ZnGa₂Se₄ (space group Fd3̄m, no. 227), -4.5% [110] uniaxial strain, lateral dimensions fixed by r2SCAN0 → computed smallest direct gap 2.279 eV [experiment: unstrained ZnGa2Se4 (defective stannite, I-42m): band gap = 2.44 eV (single crystal, 0 K, temperature-dependent optical absorption)]
Ni₃Cd (space group I4/mmm, no. 139) by PBEsol → volume 12.4 Å³ per atom
BaVNiP₂ (space group I4̄m2, no. 119), +1% (001) biaxial strain by SCAN → net moment 0.21 μB per atom
AlSCl (space group R3m, no. 160), +1.6% [112̄0] uniaxial strain, lateral dimensions fixed by HSE06+BSE → binding energy of the lowest direct exciton 0.519 eV, energy of the lowest bright exciton 4.462 eV, onset of strong absorption (10 per μm) 4.377 eV, reflectance at 589 nm 12.59 %, refractive index at 589 nm 2.100
Ti₅Al₁₁ (space group P4mm, no. 99), +3.6% [110] uniaxial strain, lateral dimensions fixed by HSEsol → computed band gap 0.00 eV
Ca2CuO3 (space group Immm), at 20 GPa by HSE06 → density of states within about 0.2 eV of the Fermi level 0.081 states/eV per atom
Hf4SnS9Se (space group P3m1) by HSE06+D3 → lattice constant a 3.635 Å, lattice constant c 30.36 Å, density 5.739 g/cm³, mean distance to the nearest neighbour 2.546 Å, shortest distance from Se to its first shell of neighbours 2.650 Å, longest distance from Se to its first shell of neighbours 2.650 Å
Sc₄GeAsTe₂ (space group P2/m, no. 10) by vdW-DF-cx → density of states within about 0.2 eV of the Fermi level 0.334 states/eV per atom
NdIrP (space group I41md) by MS-B86bl → density of states within about 0.2 eV of the Fermi level 0.639 states/eV per atom, spin polarisation near the Fermi level 18.06 %, largest spin moment on one atom 2.738 μB
C₂₆H₁₂Te₈ (space group P1̄, no. 2) by mBEEF → computed band gap 1.41 eV
CoPt3Al12 (space group P4/mmm) by r2SCAN → volume 14.4 Å³ per atom
Ti₂VMoSe₈ (space group Pmm2, no. 25) by PBEsol+DMFT → largest lasting moment of a d shell in the paramagnet 0.396 μB, largest instantaneous moment of a d shell 1.858 μB, mass enhancement of the quasiparticles 1.320
Ti₂NbPt (space group Ama2, no. 40) by MACE-MPA-0 (machine-learned potential) → bulk modulus 195 GPa
Cu₄Rh₂NiAl₇ (space group C2/m, no. 12) by PBEsol (remark: without LO-TO splitting) → top optical phonon 347 cm⁻¹
Rb₂GeBr₂I₂ (space group I4/mmm, no. 139) by AM05 → hole mass (harmonic mean over directions) 0.172 m_e
RuRh₄Ni₅ (space group P3m1, no. 156), +2.25% (0001) biaxial strain by r2SCAN (remark: doubtful) → density of states within about 0.2 eV of the Fermi level 1.360 states/eV per atom
PtSSe (space group P6₃mc, no. 186) by rev-vdW-DF2 → volume 20.4 Å³ per atom
As₂STe₂ (space group R3̄m, no. 166) by r2SCAN+rVV10 (remark: doubtful) → hole mass (harmonic mean over directions) 0.302 m_e
Mg₂MoS₅ (space group Cmcm, no. 63), pressure: 15 GPa by PBEsol → density of states within about 0.4 eV of the Fermi level 0.384 states/eV per atom
KF₅ (space group I4₁/amd, no. 141) by PET-MAD-S 1.6 (machine-learned potential) (remark: doubtful: it relaxed to a cell whose proportions differ from the given one's by over 8%) → energy of formation -0.96 eV per atom
ErOF (space group Cmme) by PBEsol → net moment 0.00 μB per atom
YBO₃ (space group R3̄c, no. 167) by HSEsol → computed smallest direct gap 6.957 eV, median energy of the optical transitions 12.40 eV
C₁₈H₁₀Cl₂ (space group P1̄, no. 2), pressure: 2 GPa by HISS → computed band gap 1.75 eV
Mg₄InSe₅ (space group I4/mmm, no. 139) by HSE06 → density of states within about 0.2 eV of the Fermi level 0.052 states/eV per atom
MnRu₂PtNi₄ (space group P4/mmm, no. 123), constrained to the MnFe₂PtNi₄ lattice by r2SCAN → density of states within about 0.2 eV of the Fermi level 1.175 states/eV per atom, spin polarisation near the Fermi level -17.13 %, largest spin moment on one atom 3.494 μB
PdSnSe3 (space group C2/m) by r2SCAN+rVV10 → volume 26.5 Å³ per atom
CdCo₃V₄O₁₂ (space group Im3̄, no. 204) by PBEsol → net moment 0.40 μB per atom
Ta₃Mo₅ (space group Imm2, no. 44) by r2SCAN → density of states within about 0.2 eV of the Fermi level 0.475 states/eV per atom
SbRuO3 (space group Pm-3m) by BEEF-vdW (remark: doubtful) → net moment 0.22 μB per atom
Pb₄PtS₂Se₃ (space group R3m, no. 160) by r2SCAN → volume 25.6 Å³ per atom
ZrSe₃ (space group Cmcm, no. 63), -3% (010) biaxial strain by rev-vdW-DF2 → volume 22.7 Å³ per atom [experiment: unstrained ZrSe3 (P21/m): volume = 23.74 Å³/atom (diffraction)]
Zn2LaBiO6 (space group R-3) by GW (G0W0 from r2SCAN) → computed band gap 3.71 eV